DFT results

r²SCAN run on (201)-oriented Cs3TlCu4Ge4Se12 surface (#103) (remark: perhaps lowered by a distortion) finished: E_surf = 0.21 J m-2
r2SCAN+rVV10 run on P2S3 (#13) finished: shear modulus = 10 GPa, Young modulus = 25.6 GPa
r²SCAN run on Ga4Al (#87) finished: magnetization M = 0.00 μB/atom
HSE06 run on Cd2GeSiP4 (#82) finished: magnetization M = 0.00 μB/atom
r2SCAN+rVV10, at 0 K, by one route run on CuInSn2S4 (P21) finished: spontaneous polarization = 55.6 μC/cm2
r²SCAN run on C49 ZrSi2 finished: electrical resistivity of a square nanowire 8 nm wide at 300 K (r2SCAN) = 32.6 μΩ-cm
HSEsol run on KYSnS4 (#14) finished: formation energy per atom = -1.37 eV/atom
r²SCAN run on GdReCo (Imma) finished: theoretical density = 12.75 g/cm³, decomposition energy ΔEd (compound minus competing phases) = 43 meV/atom, cohesive energy of the solid = 5.49 eV/atom, N(EF) = 0.70 per eV per atom
r²SCAN run on Mg2W3O8 (#186) (remark: with spin-orbit coupling) finished: decomposition energy ΔEd (compound minus competing phases) = 31 meV/atom
r²SCAN run on Y4ZrIr2 (#15) finished: formation energy per atom = -0.68 eV/atom
HSEsol run on Rh2Si3Te3 (R-3) finished: high-frequency relative permittivity = 15.40, lowest optical phonon frequency at Γ = 76 cm^-1, maximum zone-center phonon frequency with LO-TO splitting = 445 cm^-1
HSE06 run on Ge2B2As4O13 (Pba2) finished: magnetization M = 0.00 μB/atom
r²SCAN run on CoNi (Pmma) finished: magnetization M = 1.32 μB/atom; vs measured: Co0.5Ni0.5 (alloy, fcc, Fm-3m): saturation moment per atom = 1.173 μB (298 K)
HSE06 run on Be2Nb2O7 (#2) finished: calculated Eg^dir = 4.44 eV, calculated band gap including spin-orbit coupling = 4.15 eV, theoretical density = 4.60 g/cm³, decomposition energy ΔEd (compound minus competing phases) = 43 meV/atom
the bands' velocities (r2SCAN, with PBEsol's spin-orbit correction) run on WMo2Tc3Al (P4/mmm) finished: unscreened free-carrier plasma energy (r2SCAN meta-GGA, any SOC correction included) = 3.57 eV
r2SCAN's bands fitted to HSE06's (with spin-orbit coupling) run on MoO3 (#146), temperature: 900, bands: hse06, carriers: electrons, doping: 19 finished: input bandgap (HSE06+SOC) = 3.36 eV
r²SCAN run on Hf3O (R-3c), (10-10) surface finished: electron work function = 3.20 eV
HSE06 run on TlCuO (#76) finished: calculated Eg^dir = 1.98 eV, calculated band gap including spin-orbit coupling = 1.40 eV, theoretical density = 7.23 g/cm³, decomposition energy ΔEd (compound minus competing phases) = 9 meV/atom
r²SCAN run on pyrochlore Y2Ti2O7 finished: formation energy per atom = -3.65 eV/atom; vs measured: formation enthalpy = -3870 kJ/mol (powder, 298.15 K, oxide melt solution calorimetry)
HSE06 run on ScInS2 (#194) finished: calculated bandgap = 0.94 eV
QSGW with the vertex run on TiCl2 (P63/mmc) finished: quasiparticle band gap from QSGW including vertex corrections = 1.32 eV, minimum vertical gap Eg,dir at the vertex-corrected QSGW level = 1.50 eV
HSE06 run on ThGe4S6 (#2) finished: calculated bandgap = 2.12 eV
HSE06 run on Gd3RuO7 (#36) finished: calculated Eg^dir = 2.40 eV
r2SCAN+rVV10 run on CNOF5 (#1) finished: formation energy per atom = -1.45 eV/atom